First-principles data

crystal & symmetry & method & volume [Å³ per atom] & measured \\
\hline
orthorhombic BaSb2 & Cmmm, #65 & DFT (PBEsol) & 35.7 & BaSb2 (P21/m): volume = 35.13 Å³/atom (diffraction) \\